According to r²SCAN+rVV10, Ce1 Cs1 S5 Sc1 [Cmcm, no. 63] has an effective mass of holes in the c direction of 0.78 m_e, a m*h,a of 2.2 m_e and a b-axis hole effective mass of 3.8 m_e.
At the r²SCAN+rVV10 level, C9H10Br3NO [P-1] shows an effective mass mn* for electrons 19° away from [01−1] of 2.0 m_e, an effective mass of electrons at an angle of 25° to the crystallographic b axis of 3.7 m_e and a me* (18° from [100]) of 8.0 m_e.
At the DFT (r2SCAN) level, Ni4 Ru1 W1 [F-43m, no. 216] shows an interband ε2 at 3 eV of 23 and an interband ε2 at 5 eV of 7.0.
According to DFT (r2SCAN), Ga1 Hf1 Mg2 Rh4 [P4/mmm, no. 123] has a bare intraband plasma frequency ħω_p of 4.12 eV, a smallest principal Drude plasma energy ħω_p of 3.99 eV, a lowest bulk plasmon energy of 16.46 eV, a solar absorptance of an opaque sample of 45 %, a VLT (10 nm film) of 25 % and an energy width ΔE of the hyperbolic window of 0.00 eV.
According to DFT (r2SCAN), Mg1 Ni14 Y3 [R3m, no. 160] has a Bader volume averaged over Y sites of 14.1 Å^3, a Bader volume averaged over Mg sites of 5.9 Å^3 and a Bader volume averaged over Ni sites of 13.9 Å^3.
According to DFT (r2SCAN), YNi2CuGa4 [R-3m] has an energy width ΔE of the hyperbolic window of 0.00 eV and an average interband contribution to Im(ε) in the 800–2500 nm range of 34.
At the DFT (r2SCAN) level, B1 Fe1 Mo1 [Pnma, no. 62] shows a partial DOS of Mo 4d states at EF per eV and Mo atom of 0.62, a partial DOS of Fe 3d states at EF per eV and Fe atom of 0.68 and a partial DOS of B 2p states at EF per eV and B atom of 0.13.
At the DFT (r2SCAN) level, Sr5Ru4O15 [P-3c1] shows an atomic volume of 12.5 A^3/atom.
At the r²SCAN+rVV10 level, K3Pr3US8 [R-3m] shows an atomic volume of 29.5 A^3/atom.
According to DFT (r2SCAN), monoclinic silver orthovanadate has an electron DOS mass mde of 2.6 m_e, a NC (300 K) of 1.1e+20 per cm³, an energy distance from the lowest conduction band to the next of 0.71 eV, a mh* of 1.4 m_e, a valence-band density-of-states effective mass of 2.6 m_e and a valence band effective density of states Nv at 300 K of 1e+20 per cm³.
At the DFT (r2SCAN) level, Ti6MoZn5 [Cmmm] shows an electric field gradient Vzz at Mo of -1.28 ×10²¹ V/m², a Mo-site field-gradient asymmetry parameter of 0.60, a Mo quadrupolar coupling constant CQ (absolute value) of 0.680 MHz and a highest pure quadrupole resonance frequency of molybdenum of 0.192 MHz.
According to DFT (r2SCAN), Al1 Ca3 Ga1 Ge2 [Imm2, no. 44] has an Al quadrupolar coupling constant CQ (absolute value) of 4.29 MHz and a highest pure quadrupole resonance frequency of aluminum of 1.16 MHz.
At the DFT (r2SCAN) level, Ge2 Ir1 La1 Rh1 [P4/nmm, no. 129] shows a G-modulus of 50.4 GPa, a Young's modulus (Y) of 136 GPa, a Poisson's ratio of 0.35, a crystallographic density Dx of 10.3 g cm⁻³, a bulk modulus of elasticity of 151 GPa and a universal anisotropy index A^U of 0.14.
According to DFT (r2SCAN), YAl2 (yttrium dialuminide) [P6_3/mmc, no. 194] has a L* of 80, a CIELAB red-green coordinate a* of 1, a CIE b* of 1 and a C* value in CIELAB color space of 1.
At the r²SCAN+rVV10 level, Na1 Pa1 Rb1 S3 [P2_1/m, no. 11] shows a mean Bader effective charge QB of Rb of 0.79 e, a mean Bader effective charge QB of Na of 0.87 e, a mean Bader effective charge QB of Pa of 2.22 e and a mean Bader effective charge QB of S of -1.29 e.
At the DFT (r2SCAN) level, Ba1 Be2 F8 K2 [R-3m, no. 166] shows a theoretical direct band gap of 8.47 eV.
At the DFT (r2SCAN) level, Sr8Rh3RuO16 [I-4] shows a bulk-to-shear modulus ratio of 2.28, a longitudinal acoustic velocity of 6.07 km/s, a speed of sound (transverse waves) of 3.19 km/s, a Debye-averaged speed of sound of 3.57 km/s, a TD of 444 K and a minimum lattice thermal conductivity of 1.2 W/(m·K).
According to DFT (r2SCAN), Ga3 Ir1 La3 Pt2 [P-62m, no. 189] has a mean Bader effective charge QB of La of 1.49 e, a mean Bader effective charge QB of Ir of -1.57 e, a mean Bader effective charge QB of Pt of -1.53 e and a mean Bader effective charge QB of Ga of 0.05 e.
According to r²SCAN+rVV10, Ba4 Cl1 F1 N2 [R-3m, no. 166] has a F 2p orbital occupancy per atom of 5.7 and a DOS-weighted average of E − E_VBM over occupied F 2p states of -5.74 eV.
According to DFT (r2SCAN), Ag2 Ba2 Ni1 O2 Se2 [I4/mmm, no. 139] has an electron DOS mass mde of 0.85 m_e, a NC (300 K) of 2e+19 per cm³, an energy difference from the first conduction band to the next with the same spin of 1.18 eV, a mh* of 0.83 m_e, a valence-band density-of-states effective mass of 1.6 m_e and a valence band effective density of states Nv at 300 K of 5e+19 per cm³.
At the DFT (r2SCAN) level, N1 Pt1 Ti3 [Imma, no. 74] shows a free-carrier plasma frequency of 2.32 eV, an RMS Fermi velocity of 2.35 ×10⁵ m/s, a ρλ of 24.6 ×10⁻¹⁶ Ω m², a ħω_p,min of 1.96 eV, an ωp,max of 2.65 eV and a product of bulk resistivity and mean free path (ρ0λ) along the optimal axis of 19.7 ×10⁻¹⁶ Ω m².
At the DFT (r2SCAN) level, Er(BH4)3 [Fm-3c] shows a CBM effective mass of 0.70 m_e.
At the r²SCAN+rVV10 level, As3 Ge1 [R-3m, no. 166] shows an average interband contribution to Im(ε) in the 800–2500 nm range of 21.
According to r²SCAN+rVV10, I4 K1 Sc1 [C2/c, no. 15] has an enthalpy of formation of -1.46 eV per atom.
According to DFT (r2SCAN), In1 Ni6 Sb1 [Pmm2, no. 25] has an electric field gradient Vzz at In of 0.98 ×10²¹ V/m², an In-site field-gradient asymmetry parameter of 0.84, an In quadrupolar coupling constant CQ (absolute value) of 18.3 MHz, a highest pure quadrupole resonance frequency of indium of 2.87 MHz, an electric field gradient Vzz at Sb of 2.43 ×10²¹ V/m² and a Sb-site field-gradient asymmetry parameter of 0.82.
According to DFT (r2SCAN), Y2Pd4AlSi3 [P-4m2] has a C11 of 204 GPa, a C12 of 84.6 GPa, a C13 of 118 GPa, a C33 of 195 GPa, a C44 of 61.2 GPa and a C66 of 42.8 GPa.
At the DFT (r2SCAN) level, Al2 Cu1 Ru1 [Cmme, no. 67] (remark: elastically unstable) shows a crystallographic density Dx of 6.88 g cm⁻³.
According to DFT (r2SCAN), Hf1 Nb1 Ni6 [P-6m2, no. 187] has an atomic volume of 12.3 A^3/atom.
At the DFT (r2SCAN) level, N2 S1 Sc4 Sn1 [P-6m2, no. 187] shows a Bader volume averaged over Sc sites of 10.3 Å^3, a Bader volume averaged over Sn sites of 31.4 Å^3, a Bader volume averaged over N sites of 15.4 Å^3 and a Bader volume averaged over S sites of 22.1 Å^3.
At the DFT (r2SCAN) level, As6 Pt1 Ru1 [C2/m, no. 12] shows an electric field gradient Vzz at Ru of -1.33 ×10²¹ V/m², a Ru-site field-gradient asymmetry parameter of 0.53, a Ru quadrupolar coupling constant CQ (absolute value) of 14.8 MHz and a highest pure quadrupole resonance frequency of ruthenium of 4.22 MHz.
Measurements on BaSnO3 (Pm-3m) find a bulk modulus of 145.8 GPa (polycrystal, 95% dense, ultrasonic pulse-echo). At the DFT (r2SCAN) level, cubic barium tin oxide shows a bulk modulus of 159 GPa.
At the DFT (r2SCAN) level, Y4As2PS [P2/m] shows an interband ε2 at 0.5 eV of 2.2, an interband ε2 at 0.75 eV of 0.58, an interband ε2 at 1 eV of 0.31, an interband ε2 at 1.25 eV of 0.23, an interband ε2 at 1.5 eV of 0.82 and an interband ε2 at 2 eV of 4.8.